Within r2SCAN+D3(BJ), Ga5H9 (I4mm, no. 107) (under 0.5 GPa pressure) is found to have a volume of 15 Å³/atom. Within rev-vdW-DF2, VZrPtS6 (P3m1) is found to have a volume of 19 Å³/atom. Within rev-vdW-DF2, P4S3 (R-3m) is found to have a volume of 18 Å³/atom. As measured, P4S3 (Pnma) has a volume of 24.29 Å³/atom (diffraction). Within PET-OMat-S (machine-learned potential), AgPd2Sn4 (R-3m, no. 166) is found to have a volume of 23 Å³/atom. Within SCAN, Sc2PSb (P63/mmc) is found to have a volume of 22 Å³/atom. HfNb6C2N5 (Imm2) (at 8 GPa) was studied in PBEsol, where its volume equals 11 Å³/atom. Within r²SCAN, Ba2SrMgTe4 (P2/m) is found to have a volume of 38 Å³/atom. rock-salt CsF (Fm-3m) was studied in LDA, where its volume equals 25 Å³/atom. In the lab, it shows a volume of 27.11 Å³/atom (diffraction). Fe3Pd (Pmmn, no. 59) was studied in PBEsol, where its volume equals 12 Å³/atom. As measured, Fe3Pd (Pm-3m) has a volume of 13.91 Å³/atom (diffraction). C (I4/mmm, no. 139) was studied in vdW-DF3-opt2, where its volume equals 7 Å³/atom. In experiments on C (Fd-3m), the volume is 5.67 Å³/atom (313 K, diffraction). Within r²SCAN, EuPRu2Si (I4mm, no. 107) is found to have a volume of 17 Å³/atom. Within PET-MAD-S 1.6 (machine-learned potential), Pb5S5SeSn (Pm, no. 6) is found to have a volume of 27 Å³/atom.